{"compound": "antiperovskite Fe₃NRh", "method": "r2SCAN meta-GGA", "maximum magnetic moment on an individual atom [μ_B]": 2.74, "Js [T]": 1.98, "magnitude of the spin polarization at the Fermi level [%]": 78, "energy gain of the FM state over the most stable alternative spin configuration [meV per magnetic atom]": 116, "experiment": "saturation moment per atom = 1.66 μB (powder, saturation magnetisation)"}
{"compound": "BK₂LiO₃(110) surface", "space_group": "C2, monoclinic", "method": "r2SCAN meta-GGA", "surface energy σ [J/m²]": 0.5}
{"compound": "BaTa2O6", "space_group": "Pbam", "system": "temperature: 300, mass of: Ba, mass: 87.6", "method": "Boltzmann equation in r2SCAN, with Ba's mass set to 87.6", "directionally averaged κL at 300 K from the r2SCAN phonon BTE with one element's mass altered [W m⁻¹ K⁻¹]": 5.05, "phonon thermal conductivity κph in the highest-κ direction at 300 K, from the Boltzmann equation with r2SCAN and a modified mass for one element [W m⁻¹ K⁻¹]": 9.74, "lowest directional κL at 300 K (r2SCAN, phonon BTE, mass of one element altered) [W m⁻¹ K⁻¹]": 2.31, "lattice thermal conductivity anisotropy κ_max/κ_min at 300 K with one element's mass changed (BTE, r2SCAN)": 4.22, "mean phonon thermal conductivity of the isotopically pure crystal at 300 K from the Boltzmann transport equation in r2SCAN, with the mass of one element altered [W m⁻¹ K⁻¹]": 5.06, "mean phonon Γ/ω at 300 K (r2SCAN BTE, atomic mass of one species altered) [%]": 2.75}
{"compound": "sodium chromium pyrophosphate", "space_group": "C2, monoclinic", "method": "r2SCAN+U", "calculated Eg^dir [eV]": 3.15}
{"compound": "Al₂CTi₆", "space_group": "Fm-3m, cubic", "method": "r2SCAN meta-GGA", "volumetric mass density [g/cm³]": 4.21, "energy relative to competing phases [meV atom⁻¹]": 48, "atomisation energy per atom [eV/atom]": 5.22, "DOS at the Fermi level [per eV per atom]": 1.16}
{"compound": "Ga₃IrY₂", "space_group": "Cm, monoclinic", "method": "r2SCAN meta-GGA", "mean atomic volume [Å³/atom]": 20}
{"compound": "N₁₀Sc₅Zr₄", "space_group": "C2/m, monoclinic", "method": "r2SCAN, for the best-conducting or the mean polarisation", "ħω_p of the lowest plasmon (most conductive polarisation or polarisation average) [eV]": 1.15}
{"compound": "aluminum telluride", "space_group": "Cc, monoclinic", "method": "r2SCAN+rVV10", "calculated band gap Eg [eV]": 1.8, "experiment": "Al2Te3 (phase not stated): band gap = 2.5 eV"}
{"compound": "CuLaMg", "space_group": "P-62m, hexagonal", "method": "anisotropic Eliashberg theory in r2SCAN", "superconducting transition temperature from anisotropic Eliashberg theory in r2SCAN, including any correction for spin-orbit coupling [K]": 3.5}
{"compound": "Y2Cu17", "space_group": "R-3m", "method": "r2SCAN meta-GGA", "E_form [eV/atom]": -0.1}
{"compound": "Dy3TlS", "space_group": "Pnma", "method": "r2SCAN+rVV10", "remark": "4f moments left out; the magnetic order is undecided", "magnetic moment [μ_B/atom]": 0.2}
{"compound": "LaO₉SbTa₂", "space_group": "Cmcm, orthorhombic", "method": "r2SCAN+D4", "bulk elastic modulus [GPa]": 142}
{"compound": "AsNbO₅", "space_group": "P4/n, tetragonal", "method": "G0W0@r2SCAN, with spin-orbit coupling where it matters, averaged at 300 K, over all directions", "⟨me*⟩ (G₀W₀) [m₀]": 0.91}
{"compound": "TiV2O4", "space_group": "Fd-3m", "system": "temperature: 300", "method": "Boltzmann equation in PET-OMat, on a structure that the potential relaxed and DFT didn't", "remark": "without scattering by spins", "κL along b at 300 K (BTE, MLIP) [W m⁻¹ K⁻¹]": 26.50, "c-axis lattice thermal conductivity at 300 K from the Boltzmann transport equation with a machine-learned potential [W m⁻¹ K⁻¹]": 26.50}
{"compound": "nitratine (sodium nitrate)", "method": "r2SCAN meta-GGA", "calculated band gap Eg [eV]": 3.6}
{"compound": "Ta₃Te₂", "space_group": "I4/mmm, tetragonal", "method": "Eliashberg theory (on r2SCAN's linear response, with PBEsol's spin-orbit correction)", "linear specific heat coefficient γel (r2SCAN, incl. any SOC correction) [mJ/(mol K²)]": 9.43, "superconducting transition temperature from anisotropic Eliashberg theory in r2SCAN, including any correction for spin-orbit coupling [K]": 1.7, "λep": 0.55, "isotropic Migdal–Eliashberg critical temperature [K]": 1.4, "defect-free London length λL calculated with r2SCAN, including the spin-orbit correction if any [nm]": 63, "ξ_clean (r²SCAN, incl. spin-orbit coupling correction, if any) [nm]": 319}